trigonal Sc5InN6 [P-3m1]
functional: MACE-MPA-0 (machine-learned potential)
C44: 115.8 GPa
νH: 0.210

monoclinic Ti2NbN3(1 0 0) surface [C2/m], 19.4 Å thin film
functional: DFT-PBE
mean NN distance: 2.099 Å
separation of the film's two opposite outermost atomic planes: 17.43 Å
shortest interatomic distance d_min: 2.012 Å

trigonal Zr2S2SeTe [P3m1], neutral selenium-on-tellurium antisite (Se_{Te}), 24-atom supercell
functional: PBE+D3(BJ)
near-Fermi-level density of states (DOS, window half-width ≈ 0.4 eV): 0.443 states/eV per atom

diamond cubic Si(1 1 1) surface, 12.6 Å thick hydrogen-passivated film
functional: DFT-PBE
calculated energy gap: 1.0 eV
expt.: bulk Si (cubic, Fd-3m): band gap 1.12 eV (298 K)

trigonal Al2PAs [P3m1], substitutional tin on the aluminum site (Sn_{Al}) (next to 3 As and 1 P), site fraction 1/18
functional: vdW-DF-C09
remark: doubtful: it includes the strain energy of another functional's geometry
substitution energy: 1.9 eV

hexagonal TiTaSi2 [P-6m2]
functional: MS2
calculated energy gap: 0.0 eV

monoclinic CuGaSTe [Pm]
functional: DFT (LDA)
near-Fermi-level density of states (DOS, window half-width ≈ 0.2 eV): 0.481 states/eV per atom

MgCdIn4O8 [F-43m]
functional: SevenNet-0+D3(BJ) (machine-learned potential)
volume: 14 Å3/atom

monoclinic Fe3Co2Pt(1 0 0) surface [P2/m], 19.0 Å thin film
functional: DFT-PBE
near-Fermi-level density of states (DOS, window half-width ≈ 0.2 eV): 0.749 states/eV per atom
spin polarization around the Fermi energy: -59.43 %
largest on-site spin moment: 2.956 μB

Cu2InAlO4 [P-3m1], (10-10) surface, 5.4 Å film
functional: r²SCAN+rVV10
CBM depth below vacuum: 4.1 eV

monoclinic Ga2Al3As5 [Cm], substitutional lead on the gallium site (Pb_{Ga}) (site 2 of 2), site fraction 1/6
functional: DFT-r2SCAN
a-axis lattice constant: 7.019 Å
unit-cell edge length b: 4.050 Å
c-axis lattice parameter: 16.69 Å
average nearest-neighbor distance at the 4-coordinate dopant site: 2.760 Å
relative change in volume per atom: 2.938 %

SnCuO2 [P4mm]
functional: PBE+D3(BJ)+U
volume: 15 Å3/atom

rhombohedral AuCrS2 [R-3m]
functional: DFT-PBE
calculated largest eigenvalue gap in the neighborhood of the Fermi level: 0.667 eV
calculated occupied-unoccupied gap: 0.667 eV

rhombohedral CSi3(11-20) surface [R3m], 3.4 Å thin film
functional: DFT-PBE
calculated energy gap: 0.8 eV

L12 Pd3Sn(1 1 1) surface, 11.5 Å thin film
functional: DFT-PBEsol
specific surface energy: 1.4 J/m²

NbWTe4 [P-6m2], As substituting for Te (next to 3 W), 1 in 16
functional: rev-vdW-DF2
a-axis lattice constant: 3.591 Å
c-axis lattice parameter: 13.73 Å
average nearest-neighbor distance at the 3-coordinate dopant site: 2.563 Å
relative change in volume per atom: -1.670 %

wurtzite ZnO [P63mc], (10-10) surface, 5.6 Å film
functional: LDA+U
ionisation energy: 6.7 eV
expt.: ionisation energy 7.82 eV ((10-10) face)

WMoS2Te2, substitutional vanadium on the molybdenum site in a sheet, 25% V-doped, at an in-plane biaxial strain of +2.4%
functional: optB86b-vdW
net spin magnetisation per cell: 0.963 μB
largest on-site spin moment: 0.370 μB

Mn3O4 [I41/amd], Cu substituting for Mn (site 1 of 2), 1 in 12
functional: DFT-r2SCAN
remark: not the ground state; doubtful: it includes the strain energy of another functional's geometry
substitution energy: 2.6 eV

rhombohedral PbSnSe2Te [R3m], atomically thin sheet, number of layers: 1
functional: rVV10
remark: doubtful
workfunction: 5.9 eV

cubic AlIn3Sb4 [P-43m]
functional: AM05
remark: doubtful: it includes the strain energy of another functional's geometry
excess enthalpy over a mechanical mixture of F-43m InSb and F-43m AlSb: 6.277 meV atom⁻¹

rhombohedral Mg6As3P [R-3m]
functional: PW91
average electron effective mass: 0.10 m₀

rhombohedral Zn2SSe(11-20) surface [R3m], 3.9 Å thin film
functional: DFT-PBEsol
mean NN distance: 2.277 Å
separation of the film's two opposite outermost atomic planes: 2.495 Å
shortest interatomic distance d_min: 2.240 Å

WTe2 [Pmn21]
functional: LDA+SOC
near-Fermi-level density of states (DOS, window half-width ≈ 0.4 eV): 0.309 states/eV per atom